formula; symmetry; measured; method; K0 [GPa]
Cr2O4F; P4/n; -; r²SCAN; 67
CuTmAsO; P4/nmm; -; r²SCAN; 93
indium tantalate; I41md; InTaO4 (wolframite, P2/c): bulk modulus = 179 GPa; r²SCAN; 212
YLi3As2; P-3m1; -; r²SCAN; 58
Nb5Ti4Li5SiO25; P1; -; r²SCAN; 153
LaAuSc2Te6; Cmc21; -; r²SCAN; 30
MoNb2O8; P21/c; -; r²SCAN+rVV10; 101
LiCaMgFeO4; P21/m; -; r²SCAN+U+rVV10; 104
Sn3Th3Lu2B; P63/mcm; -; r²SCAN; 80
KSbS2; C2/c; -; r²SCAN+rVV10; 22
Bi2SnNa3; Pmma; -; r²SCAN+rVV10; 34
silver tetraiodozincate; Fd-3m; -; r²SCAN+rVV10; 38
LaCrO3; Pnma; bulk modulus = 188 GPa (high-pressure neutron powder diffraction at room temperature); r²SCAN; 186
AlGa3Cu4Se8; P-4; -; r²SCAN; 70
TiNiNa2O4; P2/m; -; r²SCAN; 128
MgSi2B2O8; Pnma; -; r²SCAN; 117